Calculated properties

* famatinite-type In3GaAs4, uniaxial [001] strain of +3%, laterally clamped: BEEF-vdW calculated band gap 0.00 eV; vs observed: unstrained In3GaAs4 (alloy, F-43m): band gap = 0.57 eV (13 K, photoluminescence)